We ran PBE on SnGe3Si8 (No. 156) (-2% axial strain in the [0001] direction) and found that its unit-cell parameter a is 3.993 Å, its lattice constant c is 19.16 Å, its theoretical density is 3.524 g/cm^3, its nearest-neighbor distance averaged over all atoms is 2.390 Å, its shortest Sn–X distance (X in the first shell) is 2.510 Å and its longest Sn–X distance (X = first-shell neighbor) is 2.577 Å.

We ran PBEsol on PtMo (No. 221) (remark: doubtful) and found that its D(E) averaged from about 0.2 eV below to about 0.2 eV above E_F is 1.657 states/eV per atom.

When SiO2 (No. 9) is calculated with PBEsol, the unit-cell parameter a is 5.084 Å, the b lattice parameter is 8.733 Å, the lattice constant c is 8.385 Å, the theoretical density is 2.144 g/cm^3, the nearest-neighbor distance averaged over all atoms is 1.616 Å and the interaxial angle β in the conventional cell is 91.53 °. When SiO2 (Cc) is measured, a = 18.49, b = 4.991 Å (single crystal, single-crystal X-ray diffraction, on the paper's own axes) and the density is 2.27 g/cm³ (low tridymite (monoclinic), 293 K).

When ordered Sr0.5Ca0.5GaHF4 (No. 139) (-1% (100) biaxial strain) is calculated with PBEsol (remark: doubtful), the reciprocal of the direction-averaged inverse hole effective mass is 7.779 mₑ and the E(ε) − E(0) is 1.806 meV/atom.

We ran LDA on HfSiC2 (No. 186) and found that its formation energy from the elements is -0.07 eV atom⁻¹.

We ran PBE on ordered Hf0.5Zr0.5N (No. 51) and found that its atomic volume is 11.9 Å³/atom.

When zincblende BeO (+1.6% (111) biaxial strain) is calculated with PBE, the unit-cell parameter a is 3.864 Å, the theoretical density is 2.881 g/cm^3, the nearest-neighbor distance averaged over all atoms is 1.655 Å, the shortest O–X distance (X in the first shell) is 1.655 Å, the longest O–X distance (X = first-shell neighbor) is 1.679 Å and the out-of-plane strain normal to (111) is -0.462 %. Measurements on unstrained BeO (bromellite, P63mc) find a density of 3.02 g/cm³.

When WAl2 (Cmmm) is calculated with PBE, the D(E) averaged from about 0.2 eV below to about 0.2 eV above E_F is 0.656 states/eV per atom.

When V2OSeI2 (No. 99) is calculated with PBE, the net spin moment is 0.53 Bohr magnetons per atom.

When Co4GeSi3 (R3) is calculated with PBE, the atomic volume is 11.3 Å³/atom.

We ran PET-OMAD-S (machine-learned potential) on NaYBi6 (P4/mmm) and found that its softest optical mode frequency at q = 0 (negative if unstable) is 37.19 cm-1.

When PtHfSe4 (No. 12) (+2.4% (100) biaxial strain) is calculated with LDA (remark: doubtful), the D(E) averaged from about 0.2 eV below to about 0.2 eV above E_F is 0.166 states/eV per atom.

When HfMn (Pm-3m) is calculated with MACE-MPA-0 (machine-learned potential), the atomic volume is 16.0 Å³/atom.

When BiIn2Ni6Sb (No. 25) (+1% biaxial (100) strain at constant perpendicular cell length) is calculated with PBEsol, the D(E) averaged from about 0.2 eV below to about 0.2 eV above E_F is 0.599 states/eV per atom, the E(ε) − E(0) is 2.641 meV/atom and the average in-plane stress (tensile positive) is 2.734 GPa.

We ran PBEsol on ordered Ba0.5Sr0.5Mg2Bi2 (No. 164) (+2.4% strain along [1-100], no Poisson relaxation) and found that its theoretical E_g is 0.27 eV.

When GaAlSb2 (Ima2) is calculated with PET-OMat-S (machine-learned potential), the formation energy from the elements is -0.14 eV atom⁻¹.

We ran PBE0@PBE on a 2D slab of InS (in the unit cell of InSe) and found that its theoretical direct band gap is 3.631 eV.

When kesterite Cu2ZnSnSe4 (I-4) is calculated with PBE, the atomic volume is 24.0 Å³/atom. As measured, Cu2ZnSnSe4 (I-42m) has a volume of 22.93 Å³/atom (diffraction).

When FeCd2AgTe4 (No. 8) is calculated with r²SCAN, the D(E) averaged from about 0.2 eV below to about 0.2 eV above E_F is 0.343 states/eV per atom, the spin polarisation near the Fermi level is -7.27 % and the highest spin moment of any atom is 3.544 Bohr magnetons.

When SnPtCuAu (No. 216) is calculated with PW91, the D(E) averaged from about 0.2 eV below to about 0.2 eV above E_F is 0.421 states/eV per atom and the average band velocity magnitude at E_F is 8.443 10⁵ m/s.

We ran GLLB-SC on 4H-SiC (-1.5% (10-10) biaxial strain) and found that its theoretical direct band gap is 4.665 eV. Experimentally, unstrained SiC (3C, F-43m) has a smallest direct gap of 6.0 eV (298 K).

We ran PBEsol on SnSiO4 (P2) (+2% biaxial strain in the (001) plane) and found that its atomic volume is 15.3 Å³/atom.

When PbZrO3 (Pm-3m) (on the lattice of PbTiO3) is calculated with SCAN, the CBM effective mass is 0.26 mₑ.

We ran PBEsol on rock-salt HfN (Fm-3m) (at 6 GPa) and found that its unit-cell parameter a is 4.467 Å, its theoretical density is 14.34 g/cm^3, its nearest-neighbor distance averaged over all atoms is 2.234 Å, its shortest N–X distance (X in the first shell) is 2.234 Å, its longest N–X distance (X = first-shell neighbor) is 2.234 Å and its volume change is -1.981 %. When HfN (Fm-3m) at ambient pressure is measured, the density is 14 g/cm³ (theoretical density). When HfN (cubic, Fm-3m) at ambient pressure is measured, a = 4.51 Å (powder).